Calculations on SbSeO in I4/mmm, #139 with SevenNet-0 (machine-learned potential) yield a mean atomic volume of 19.6 Å3/atom.

With r2SCAN, we obtain for Sr2CdO3 in Imm2, #44 (+2.4% biaxial strain in the (001) plane, other dimensions held) (remark: doubtful: the cells may differ in a second way, such as a distortion that only some of them made, so their differences needn't come from the stated change) a lowest zone-center optical phonon frequency (negative if imaginary) of 71.00 cm-1.

With LDA, we obtain for Hg3SSeTe in Imm2, #44 a bulk elastic modulus of 55 GPa.

With r²SCAN+rVV10, we obtain for V3Fe5 in R32, #155 (remark: doubtful) a net spin moment of 0.80 μB per atom.

With HSE06, we obtain for zinc oxide (ZnO) in P4_2/mnm, #136 a calculated minimum vertical band gap of 2.534 eV. Experimentally, ZnO (P63mc) has a band gap of 3.4 eV.

With r2SCAN, we obtain for HfTa2WO10 in P4mm, #99 (+1.8% shear strain between [110] and [001]) a calculated energy band gap of 1.99 eV.

Calculations on RbCrS2 in R3m, #160 (+1% biaxial strain in the (10-10) plane) with HSE06 yield a mean atomic volume of 21.9 Å3/atom.

With PBEsol+D4, we obtain for MgCuO2 in P4/mmm, #123 a second-order elastic constant C44 of -6.41 GPa.